DFT results

r2SCAN+rVV10 gives BiScS3 in R3c, no. 161 a volume of 23.7 Å³/atom.

r2SCAN+U gives ZnNi4O5 in C2/m, no. 12 a volume of 9.3 Å³/atom.

DFT (r2SCAN) predicts that Tc2MnGe in Fm-3m has a volume of 13.5 Å³/atom.

hybrid DFT (HSE06) predicts that ZrMoO5 in C2/c, no. 15 has a volume of 17.5 Å³/atom.

r2SCAN+rVV10 gives SiTe2 in Ibam a volume of 34.6 Å³/atom.

r2SCAN+rVV10 gives NbMoC in Fdd2, no. 43 a volume of 13.1 Å³/atom.

hybrid DFT (HSE06) predicts that HgZn3S4 in Pmn21 has a volume of 21.3 Å³/atom.

In the lab, SnTe (Fm-3m) shows a volume of 31.11 Å³/atom (diffraction). HSE06+D3 predicts that SnTe (tin monotelluride) in Pnma, no. 62 has a volume of 29.5 Å³/atom.

DFT (r2SCAN) gives Sr3Ir in Pnma a volume of 35.6 Å³/atom.

HSEsol gives Ag3SnTe3 in P21/c, no. 14 a volume of 29.8 Å³/atom.

hybrid DFT (HSE06) predicts that ScInTe3 in Cmc21, no. 36 has a volume of 35.2 Å³/atom.

r2SCAN+U predicts that ZnFeCrO4 in Imma has a volume of 10.5 Å³/atom.

DFT (r2SCAN) predicts that NbCuSi2 in P4/nmm, no. 129 has a volume of 14.0 Å³/atom.

r2SCAN+rVV10 predicts that Zn2GeTe4 in I-4, no. 82 has a volume of 29.6 Å³/atom.

DFT (r2SCAN) gives Pd3Se8 in R-3, no. 148 a volume of 21.5 Å³/atom.

hybrid DFT (HSE06) predicts that Na3TeF in Pm-3m has a volume of 20.6 Å³/atom.